crystal, symmetry, method, remark, volume [Å³ per atom], expt.
PtSr2Ge, "R3m, No. 160", TM, doubtful: the cell isn't fully relaxed, 33, -
nickelphosphide (trinickel phosphide), -, PBEsol, -, 11, volume 10.98 Å³/atom (diffraction)